## MnZrSe$_3$ (Fddd)
r²SCAN results
volume: 24 Å^3/atom

## TlTaCl$_6$ (F-43m)
GGA-PBE results
mass density: 3.70 g/cm^3
E$_{hull}$ (compound itself excluded from the hull): 9 meV per atom
cohesive energy: 3.69 eV per atom

## HgTaNbO$_6$ (Pc)
HSE results
volume: 13 Å^3/atom

## BaMg$_5$Sb$_4$ (I-4m2), element: Ba
PBEsol, harmonic results
softest optical mode frequency at q = 0 in GGA-PBEsol (negative if unstable): 25 cm⁻¹
PBEsol wavenumber of the highest mode at q = 0 with no LO-TO correction: 284 cm⁻¹
lowest phonon frequency at cell-doubling q-points (PBEsol, negative if imaginary): 14 cm⁻¹
largest imaginary phonon frequency from PBEsol (shown as negative, 0 if none): 0 cm⁻¹
maximum phonon frequency (PBEsol): 306 cm⁻¹
⟨ω$_{ph}$⟩ from PBEsol: 148 cm⁻¹

## Li$_2$TcO$_3$ (C2/m)
r²SCAN results
mass density: 5.10 g/cm^3
E$_{hull}$ (compound itself excluded from the hull): -78 meV per atom
cohesive energy: 5.01 eV per atom

## TaVCo2As2 (Pmn21)
r²SCAN results
total magnetic moment per atom: 0.0 μB/atom

## LiMgPdSn-type FeCoRuSi
r²SCAN results
maximum atomic magnetic moment μ$_{max}$: 3.13 μ_B
volume magnetization μ$_{0M}$: 1.22 T
absolute value of the spin polarization at E$_F$: 91 %
energy advantage of parallel spin alignment over the best alternative arrangement: 194 meV per magnetic atom
experimental value: saturation moment per atom 1.2 μB (5 K, isothermal magnetisation)

## NaSnP (P6$_3$mc)
vdW-DF3-opt2 results
mass density: 3.77 g/cm^3
E$_{hull}$ (compound itself excluded from the hull): -39 meV per atom

## rhombohedral Sb$_2$Te$_3$
r2SCAN with spin-orbit coupling results
E$_g$ (r2SCAN+SOC): 0.13 eV

## UNi$_2$Ge$_2$ (I4/mmm)
r²SCAN results
volume: 16 Å^3/atom
experimental value: volume 15.96 Å³/atom (diffraction)

## Rh$_4$CuAl$_3$ (I4/mmm)
r²SCAN results
K$_0$: 214 GPa

## PaN$_2$ (C2/m)
GGA-PBEsol results
volume: 13 Å^3/atom